Within PET-OMAD-S (machine-learned potential), Ta₂WMoP₄ in Pmm2, No. 25 is found to have an isotropic shear modulus μ (Hill approximation) of 114.3 GPa, an E$_{VRH}$ of 290.9 GPa, an isotropic Poisson ratio (VRH) of 0.273, a speed of sound (longitudinal, polycrystalline) of 5.827 km s⁻¹, a S-wave velocity of the polycrystalline material of 3.257 km s⁻¹ and a Debye temperature from elastic constants of 440.2 K.
Within PBE, VN in P63mc (remark: doubtful: it includes the strain energy of another functional's geometry) is found to have an energy difference ΔE vs. the rock salt (B1) structure of 171.5 meV/atom.
A 2D slab of LaYGeI$_2$ (isotropic in-plane strain of +0.75%) was studied in PW91+SOC, where its electron effective mass equals 0.27 mₑ.
the nickel aluminum fluoride NiAlF$_5$ in C2/m was studied in PBEsol+U, where its V/N equals 11 Å3/atom.
Within PBEsol, defect chalcopyrite CdGa$_2$Te$_4$ (under biaxial strain of +2% in the (100) plane, other dimensions fixed) is found to have an average nearest-neighbor distance ⟨d$_{NN}$⟩ of 2.677 Å, a distance from cadmium to the closest atom in its first coordination shell of 2.835 Å and a longest Cd–neighbour distance in the first coordination sphere of 2.835 Å.
Within PET-OMat-S (machine-learned potential), GePbCSn in P3m1 is found to have a formation enthalpy of 0.7 eV per atom.
Within r2SCAN, HfSi$_4$C$_5$ in P3m1 is found to have a directional harmonic mean hole mass ⟨1/m$_h$*⟩⁻¹ of 0.444 mₑ.
Pt$_3$TeSe$_5$ in P3m1 (+2.4% equibiaxial strain in (0001)) was studied in rev-vdW-DF2, where its V/N equals 21 Å3/atom.
Within PET-OMat-S (machine-learned potential), delafossite CuAlO2 in R-3m is found to have a V/N of 10 Å3/atom. In experiments on it, the volume is 10.04 Å³/atom (diffraction).
Within PBE, a 2D slab of Cu$_2$WS$_2$Se$_2$ (remark: doubtful) is found to have a valence band maximum below the vacuum level of 5.5 eV.
Within PET-OMat-S (machine-learned potential), Ruddlesden-Popper Sr$_2$MnO$_4$ ([110] axis strained uniaxially by +1%) is found to have an elastic strain energy of 0.719 meV/atom and a uniaxial normal stress (compression negative) of 1.681 GPa.
A 2D slab of tin oxide SnO (uniaxial strain ε$_{xx}$ = +1.5%, x ∥ shortest lattice vector) was studied in MS2, where its EA equals 2.6 eV.